Computed values

monoclinic Cs2BaThS4 (space group P2/m, No. 10) by DFT-HSE06 → calculated band gap 3.0 eV
triclinic Fe2B2O5 (iron pyroborate) (space group P1, No. 1) by r²SCAN+U → calculated band gap 2.6 eV [experiment: Fe2B2O5 (P-1): band gap = 3.6 eV (absorption edge from diffuse reflectance)]
rhombohedral Y8PtTe4Se3 (space group R-3m, No. 166) by DFT-HSE06 → calculated band gap 0.0 eV
RbBa2CrBr8 (space group P2/m) by DFT-HSE06 → calculated band gap 3.0 eV
tetragonal PaNpO4 (space group P4/mmm, No. 123) by DFT-HSE06 → calculated band gap 0.3 eV
monoclinic Tl2OsBr4Cl2 (space group C2/m, No. 12) by DFT-HSE06 → calculated band gap 1.3 eV
orthorhombic La2SeS2 (space group Immm, No. 71) by DFT-HSE06 → calculated band gap 3.0 eV
rock-salt rubidium bromide (space group Fm-3m, No. 225) by DFT-HSE06 → calculated band gap 5.5 eV [experiment: band gap = 7.2 eV]